Within SevenNet-l3i5 (machine-learned potential), ordered Na$_2$Si$_{0.5}$Ge$_{0.5}$S$_3$ in Cm, No. 8 is found to have a Debye temperature from elastic wave velocities of 246.4 K. Within DFT (LDA), Li$_7$ZnSi$_4$ in Cm, No. 8 (dopant pair: middle) is found to have an average DOS within approximately ±0.4 eV of the Fermi level of 0.205 states/eV per atom. Within WC, the Al$_{\mathrm{Hf}}$ defect (6-fold site) in Hf$_5$SiN$_8$ in F$\bar{4}$3m, No. 216 (20% Al-doped) (remark: doubtful: the moment doesn't fit the electron count, so bands are partly filled on this k-mesh) is found to have a total spin moment per cell of 0.844 μB and a largest local spin magnetic moment μ$_{spin}$ of 0.140 μB. ordered CdS$_{0.5}$Se$_{0.5}$(11$\bar{2}$0) surface in R3m, No. 160 (8.6 Å thick) was studied in DFT (LDA), where its electron affinity (EA) equals 4.7 eV. Within WC, an atomically thin sheet of CrNbSe$_4$ in Pmn2$_1$, No. 31 (1L) is found to have an average DOS within approximately ±0.2 eV of the Fermi level of 0.417 states/eV per atom, an electron spin polarization in an energy window around E$_F$ of 9.41 % and a largest local spin magnetic moment μ$_{spin}$ of 2.349 μB. Within DFT (r2SCAN), Cs$_2$YAgF$_6$(1 1 0) surface in Fm$\bar{3}$m, No. 225 (10.0 Å thick) is found to have a mean NN distance of 2.358 Å, a slab thickness d between the centres of the outermost atoms of 9.121 Å and a separation of the closest pair of atoms of 2.094 Å. Bi substituting for Sn in Ge3Sn2SiN8 in R-3m (1 in 4) was studied in DFT (PBE), where its lattice parameter a equals 6.092 Å, its c equals 14.78 Å, its ⟨d⟩ from the doped site to its 4 NNs equals 2.176 Å and its ΔV$_{atom}$/V$_{atom}$ equals 2.517 %. β-silicon nitride(0001) surface in P6$_3$/m, No. 176 (5.8 Å thick) was studied in DFT (LDA), where its calculated band gap E$_g$ equals 2.3 eV. As measured, bulk Si3N4 (amorphous) has a band gap of 5.0 eV (approximate value). Within DFT (PBEsol), ordered Sr$_{0.5}$Ca$_{0.5}$H$_2$(0 1 0) surface in Pmc2$_1$, No. 26 (6.9 Å thick) is found to have a surface energy of 0.7 J/m^2. The Al$_{\mathrm{Ge}}$ defect (next to 2 Se and 1 Te) in a sheet of ordered GeSe$_{0.75}$Te$_{0.25}$ (1 out of 16) was studied in DFT (PBEsol) (remark: doubtful), where its total spin moment per cell equals 0.500 μB and its largest local spin magnetic moment μ$_{spin}$ equals 0.070 μB. Within r2SCAN+D3(BJ), InGaNAs(11$\bar{2}$0) surface in P3m1, No. 156 (5.4 Å thick) (remark: doubtful: it includes the strain energy of another functional's geometry) is found to have a surface energy of 0.3 J/m^2. Within DFT (LDA), the Au$_{\mathrm{Ag}}$ defect (next to 12 Ag) in LiAg$_7$ in Fm$\bar{3}$m, No. 225 (1 out of 28) is found to have an energy of substitution of -0.2 eV. The Ta$_{\mathrm{Nb}}^{0}$ defect in TaNbC in P3m1, No. 156 (supercell of 27 atoms) was studied in DFT (PBEsol), where its average nearest-neighbor outward relaxation at the defect site equals -0.007 Å and its largest displacement magnitude among host-lattice atoms equals 0.007 Å. Within DFT (PBE), Ni3Au2 in R-3m (remark: doubtful: it includes the strain energy of another functional's geometry) is found to have a formation energy of 0.2 eV/atom. Within PET-MAD-S 1.6 (machine-learned potential), ordered Hf$_{1.5}$Zr$_{1.5}$C$_2$N in P321, No. 150 is found to have a S-wave velocity of the polycrystalline material of 3.749 km/s and a Debye temperature from elastic wave velocities of 533.8 K. Within SCAN, Rh$_2$Bi in Fm$\bar{3}$m, No. 225 is found to have an average DOS within approximately ±0.4 eV of the Fermi level of 0.475 states/eV per atom. Within DFT (PBEsol), the V$_{\mathrm{Ti}}^{0}$ defect in TiTaAl$_4$ in Imma, No. 74 (supercell of 24 atoms) is found to have an average nearest-neighbor outward relaxation at the defect site of -0.019 Å and a largest displacement magnitude among host-lattice atoms of 0.059 Å. D019 Ti$_3$In(0001) surface in P6$_3$/mmc, No. 194 (9.5 Å thick) was studied in DFT (PBEsol), where its surface energy equals 1.9 J/m^2. Within DFT (LDA), Mo3Ag2 in C2/m is found to have an average DOS within approximately ±0.2 eV of the Fermi level of 0.635 states/eV per atom. rock-salt ThN in Fm-3m was studied in DFT (PBEsol), where its formation energy equals -1.7 eV/atom. In experiments on ThN (Fm-3m), the formation enthalpy is -90.6 kcal/mol (298 K, derived using literature Th3N4 formation enthalpy and assumed heat capacity change, N2 equilibrium pressure). GdRuPdSi$_2$(1 0 0) surface in I$\bar{4}$m2, No. 119 (6.1 Å thick) was studied in DFT (r2SCAN), where its magnetic moment equals 1.5 μ_B/atom. Within DFT (LDA), B2 cobalt monosilicide is found to have an average DOS within approximately ±0.2 eV of the Fermi level of 0.995 states/eV per atom, a mean Fermi speed of 2.554 10⁵ m/s, an electron spin polarization in an energy window around E$_F$ of -36.18 % and a largest local spin magnetic moment μ$_{spin}$ of 0.289 μB. Within DFT (LDA), thortveitite-type yttrium disilicate(1 1 0) surface (16.1 Å thick) is found to have an electron affinity (EA) of 2.3 eV. HfPtGe$_2$(1 0 0) surface in Pmn2$_1$, No. 31 (7.7 Å thick) was studied in DFT (LDA) (remark: doubtful: it includes the strain energy of another functional's geometry), where its surface energy equals 1.7 J/m^2. RuNiAl$_6$ in P$\bar{6}$m2, No. 187 was studied in DFT (r2SCAN), where its average DOS within approximately ±0.4 eV of the Fermi level equals 0.273 states/eV per atom. Within DFT (PBEsol), the Al$_{\mathrm{Si}}$ defect (next to 6 Ni, 1 Pt and 6 Si) in PtNi$_3$Si$_4$ in R3, No. 146 (12.5% Al-doped) is found to have an average DOS within approximately ±0.4 eV of the Fermi level of 0.358 states/eV per atom. ordered LiZnSb$_{0.5}$P$_{0.5}$ in P$\bar{4}$m2, No. 115 was studied in DFT (PBEsol), where its atomic volume equals 18 Å³/atom. corundum-type gallium oxide(0001) surface (9.0 Å thick) was studied in HSE06@PBE, where its ionisation energy equals 8.2 eV. Within r2SCAN0, the Br$_{\mathrm{Se}}$ defect in ordered GaSe$_{0.25}$S$_{0.75}$ in P3m1, No. 156 (biaxial ε$_∥$ = -2.4% on (0001), doping level 1/4) is found to have a calculated max. energy gap near E$_F$ of 1.498 eV and a calculated HOMO-LUMO gap of 0.000 eV. Within DFT (LDA), Ti$_4$NbRu$_5$ in P4/m, No. 83 (remark: doubtful) is found to have an average DOS within approximately ±0.2 eV of the Fermi level of 0.360 states/eV per atom. An atomically thin sheet of SnSSe in Cm, No. 8 (number of layers: 2) was studied in HSE06@PBE (remark: doubtful), where its ionisation energy equals 6.5 eV. PtFe in R-3m was studied in MEAM (force field), where its atomic volume equals 14 Å³/atom. Experimentally, PtFe (P4/mmm) has a volume of 13.80 Å³/atom (diffraction).